Formula & Space group & Case & Functional & Remark & Result & measured \\
\hline
HfN & P63/mmc & at 15 GPa & PBE & - & softest optical mode frequency at q = 0 (negative if unstable) 140.0 cm⁻¹ & - \\
21R-SiC & R3m & +1.5% uniaxial strain along [0001], other dimensions held & PBE & - & CBM effective mass 0.52 mₑ & unstrained SiC (phase not stated): electron mass 0.6 m_e \\
alpha-boron & R-3m & - & PBEsol & - & softest optical mode frequency at q = 0 (negative if unstable) 489.1 cm⁻¹; mean high-frequency relative permittivity 9.534; isotropically averaged refractive index n(λ → ∞) 3.088 & B (beta-rhombohedral, R-3m): electronic permittivity 8.4 (polycrystal, short-wavelength side of the 21 um absorption band); B (phase not stated): refractive index 3.4 \\
TaSbO5 & Amm2 & -0.8% uniaxial deformation along [010] & PBEsol & - & cell length a 3.842 Å; unit cell dimension b 3.832 Å; c 13.08 Å; calculated density 6.601 g cm⁻³; mean distance to the closest neighbouring atom 1.927 Å; d_min(O–first shell) 1.863 Å & - \\
AlScSb2 & P3m1 & pressurized to 4 GPa & r2SCAN & - & V/N 30 Å^3/atom & - \\
TiSi2C3 & P63mc & - & PBE & doubtful & mean high-frequency relative permittivity 11.18; isotropically averaged refractive index n(λ → ∞) 3.344 & - \\
ZnCo & Pm-3m & - & PET-OMat-S (machine-learned potential) & - & G_VRH 55.55 GPa; Young's modulus E in the Hill approximation 148.6 GPa; elastic tensor component C11 171.5 GPa; elastic tensor component C12 142.4 GPa; elastic tensor component C44 123.9 GPa; polycrystalline Poisson's ratio ν (Hill average) 0.337 & - \\
hafnium germanate & P-4m2 & - & MS2 & - & CBM effective mass 0.25 mₑ & - \\
V3NbO8 & C2/m & - & LDA & - & calculated bandgap 0.0 eV & - \\
AlZr5Sb3 & P63/mcm & - & PBE & - & calculated density 7.328 g cm⁻³; mean distance to the closest neighbouring atom 2.877 Å; cell length a 8.705 Å; c 5.859 Å; average nearest-neighbor distance at the 8-coordinate Al site 2.815 Å & - \\
θ-Ni2Si & P63/mmc & - & PBE & - & V/N 11 Å^3/atom & volume 10.51 Å³/atom (diffraction) \\
AuInO & Cmme & - & revPBE & - & D(E) averaged from about 0.2 eV below to about 0.2 eV above EF 0.055 states/eV per atom & - \\
δ′-niobium nitride & P63/mmc & -3% biaxial strain parallel to (10-10), zero out-of-plane strain & PET-OMAD-S (machine-learned potential) & without LO-TO splitting & top zone-centre optical mode 732 cm⁻¹ & - \\
Cd4NiSm & Cmcm & - & PBE & - & V/N 22 Å^3/atom & - \\
Hf2ZrC3 & I4/mmm & - & PBEsol & without LO-TO splitting & top zone-centre optical mode 614 cm⁻¹ & - \\
SnHfSr2O6 & P4/mmm & pressurized to 1.5 GPa & CHGNet 0.3.0 (machine-learned potential) & - & V/N 14 Å^3/atom & - \\